η-Ti$_{3}$N$_{2}$ (R-3m, #166) | r²SCAN | ΔE$_{f}$: -1.67 eV atom⁻¹
Ni4BeB (I422) | r²SCAN | magnetization M: 0.00 μB per atom
NaW2O6 (P4/mmm) | r²SCAN+U | magnetization M: 0.00 μB per atom
Fe1 Ru2 Ta1 (Fm-3m, #225) | r²SCAN | largest site-resolved magnetic moment: 3.48 μ_B | saturation magnetisation μ_0M_s: 0.95 T | magnitude of the spin polarisation P at the Fermi energy: 18 % | energy of the lowest non-ferromagnetic order relative to the ferromagnetic state: 56 meV per magnetic atom
As2 Ge1 Te4 (C2/m, #12) | vdW-DF3-opt2 | D$_{calc}$: 6.11 g cm⁻³ | ΔE vs. competing phases: 4 meV atom⁻¹; vs measured: As2 Ge1 Te4 (trigonal, R-3m): density 6.26 g/cm³ (X-ray density)
K2 P4 S11 (P1, #1) | DD-r²SCANH | calculated VBM–CBM gap: 3.27 eV
H1 O2 Ra1 V1 (P4/mmm, #123), double counting: following, kelvin: 600 | PBEsol+DMFT at 600 K, paramagnetic | band gap of the paramagnetic state from DMFT: 0.0 eV | DMFT quasiparticle mass enhancement m*/m$_{b}$: 7.0 | linear specific-heat coefficient γ (DMFT, per f.u.): 30.2 mJ/(mol K²) | largest dynamically screened local magnetic moment along a single axis in the paramagnetic phase (DMFT): 1.9 μ_B | largest single-axis instantaneous local moment from dynamical mean-field theory: 2.20 μ_B
Cs3 S4 Ta1 (P2$_{1}$3, #198) | HSE | volume: 38.0 Å³/atom; vs measured: Cs3 S4 Ta1 (Pnma): volume 35.46 Å³/atom (153 K, diffraction)